| Compound | Symmetry | Case | Functional | Result | experimental value |
|---|---|---|---|---|---|
| gallium monosulfide (GaS) | Pnnm, #58 | - | r²SCAN0 | computed smallest direct gap 3.695 eV | GaS (hexagonal layered, P63/mmc): smallest direct gap 3.1 eV |
| 2H-stannic sulfide | - | +1.6% uniaxial strain along [11-20] | DFT (LDA) | computed smallest direct gap 1.521 eV | unstrained SnS2 (P-3m1): smallest direct gap 2.88 eV (optical measurement) |
| MgHgS2 | C2/m | - | r²SCAN-L | computed smallest direct gap 2.103 eV | - |
| ScAl3N4 | R3m | - | mTASK | computed smallest direct gap 4.598 eV | - |
| In$_{2}$Sc$_{2}$LaN$_{5}$ | C2/m, #12 | - | GW (G0W0 from r²SCAN) | computed smallest direct gap 2.322 eV | - |
| beta-TaNO | P21/c | +1% biaxial strain in the (001) plane | DFT-PBEsol | computed smallest direct gap 2.082 eV | unstrained TaNO (P21/c): smallest direct gap 2.67 eV (powder, optical) |
| PbCs$_{2}$F$_{6}$ | P$\bar{3}$m1, #164 | - | PBE0 | computed smallest direct gap 6.725 eV; Voigt–Reuss–Hill shear modulus 8.55 GPa; E$_{Hill}$ 22.26 GPa; c$_{11}$ 35.04 GPa; c$_{12}$ 14.86 GPa; c$_{13}$ 11.95 GPa | - |
| Ca$_{2}$SrS$_{3}$ | P$\bar{3}$m1, #164 | - | DFT-HSE06 | computed smallest direct gap 4.175 eV | - |